Computed values

Within DFT-HSE06, monoclinic rubidium lanthanum tungstate (RbLaW2O8) [No. 12] is found to have a calculated widest gap in the density of states around EF of 5.282 eV and a calculated highest occupied to lowest unoccupied eigenvalue gap of 5.282 eV.
Within DFT-HSE06, Cd3Hg2ZnSbSe5 [Cm] (far pair) is found to have a calculated widest gap in the density of states around EF of 0.445 eV and a calculated highest occupied to lowest unoccupied eigenvalue gap of 0.000 eV.
Within DFT-HSE06, a neutral Ge antisite on the Si site in orthorhombic Ge3Si2C3 [No. 42] (calculated in a cell of 64 atoms) is found to have a calculated widest gap in the density of states around EF of 0.892 eV and a calculated highest occupied to lowest unoccupied eigenvalue gap of 0.892 eV.
Sn substituting for Ag (site 1 of 2) in Ag3PS4 [Pmn21] (1 in 12) was studied in r2SCAN+D3(BJ), where its calculated widest gap in the density of states around EF equals 0.843 eV and its calculated highest occupied to lowest unoccupied eigenvalue gap equals 0.000 eV. In experiments on undoped Ag3PS4 (Pmn21), the band gap is 2.43 eV (powder, diffuse reflectance).
Within WC, orthorhombic Ga7P4As3 [No. 44] is found to have a calculated widest gap in the density of states around EF of 1.113 eV and a calculated highest occupied to lowest unoccupied eigenvalue gap of 1.113 eV.
Pd substituting for Mo in MoO3-II [P21/m] (1 in 8) was studied in MVS, where its calculated widest gap in the density of states around EF equals 0.661 eV and its calculated highest occupied to lowest unoccupied eigenvalue gap equals 0.661 eV. In experiments on undoped MoO3 (Pnma), the band gap is 2.8 eV (powder, diffuse reflectance).
Within DFT (LDA), a Ta-for-vanadium substitution (site 1 of 3) in monoclinic NbV3O10 [No. 6] (with 16.7% tantalum) is found to have a calculated widest gap in the density of states around EF of 1.603 eV and a calculated highest occupied to lowest unoccupied eigenvalue gap of 1.603 eV.
Within HSEsol, trigonal lithium iodate (LiIO3) [No. 143] is found to have a calculated widest gap in the density of states around EF of 5.142 eV and a calculated highest occupied to lowest unoccupied eigenvalue gap of 5.142 eV. Measurements on LiIO3 (P63) find an optical gap of 4.0 eV (single crystal, approximate one-photon absorption edge).
A neutral Sr vacancy (site 1 of 4) in Sr4Zr4O11 [P1] (38-atom cell) was studied in DFT-HSE06, where its calculated widest gap in the density of states around EF equals 2.082 eV, its calculated highest occupied to lowest unoccupied eigenvalue gap equals 1.086 eV, its total magnetic moment per cell equals 2 μB and its maximum spin magnetic moment on a single atom equals 0.048 μB.
Within HSEsol, P substituting for O (site 1 of 2) in SrHfO3 [Pnma] (1 in 24) is found to have a calculated widest gap in the density of states around EF of 2.263 eV, a calculated highest occupied to lowest unoccupied eigenvalue gap of 1.482 eV, a total magnetic moment per cell of 1 μB and a maximum spin magnetic moment on a single atom of 0.484 μB. As measured, SrHfO3 (Pnma) has a band gap of 6.1 eV (film, spectroscopic ellipsometry).
A F-for-O substitution (6-fold site) in tetragonal strontium titanate (with 16.7% fluorine) was studied in DFT-PBEsol, where its calculated widest gap in the density of states around EF equals 2.306 eV and its calculated highest occupied to lowest unoccupied eigenvalue gap equals 0.000 eV. In the lab, undoped SrTiO3 (perovskite, I4/mcm) shows a band gap of 3.22 eV (single crystal, 8 K, photoluminescence).
A Te-for-Se substitution in rhombohedral Pb2Cd2S3Se [No. 166] (substituted fraction x = 1/4) was studied in DFT-HSE06, where its calculated widest gap in the density of states around EF equals 1.103 eV and its calculated highest occupied to lowest unoccupied eigenvalue gap equals 1.103 eV.
Within DFT-r2SCAN, monoclinic Sc3InAl2N6 [No. 6] is found to have a calculated widest gap in the density of states around EF of 1.491 eV and a calculated highest occupied to lowest unoccupied eigenvalue gap of 1.491 eV.
Within HSE06+D3(BJ), a Si-for-Al substitution in monoclinic AlSCl [No. 11] (substituted fraction x = 1/8) is found to have a calculated widest gap in the density of states around EF of 2.514 eV, a calculated highest occupied to lowest unoccupied eigenvalue gap of 1.189 eV, a total magnetic moment per cell of 1 μB and a maximum spin magnetic moment on a single atom of 0.220 μB.
An O-for-N substitution (site 3 of 3) in monoclinic Ga3SiCN3 [No. 6] (substituted fraction x = 1/12) was studied in DFT-r2SCAN, where its calculated widest gap in the density of states around EF equals 2.630 eV and its calculated highest occupied to lowest unoccupied eigenvalue gap equals 0.000 eV.
A Si-for-Sn substitution in tetragonal Sn2TiO4 [No. 135] (substituted fraction x = 1/8) was studied in DD-RSH-CAM, where its calculated widest gap in the density of states around EF equals 1.090 eV and its calculated highest occupied to lowest unoccupied eigenvalue gap equals 1.090 eV. Experimentally, undoped Sn2TiO4 (P42/mbc) has a band gap of 1.5 eV (powder, surface photovoltage spectroscopy).